DFT results

HSEsol run on Bi2MnTe4 (R-3m) finished: theoretical least direct gap = 1.08 eV [observed: band gap = 0.17 eV (single crystal, 30 K, infrared interband onset)]
HSEsol run on RbPb2Br5 (I4/mcm, No. 140) finished: theoretical least direct gap = 3.98 eV [observed: optical gap = 3.47 eV (polarized optical absorption edge)]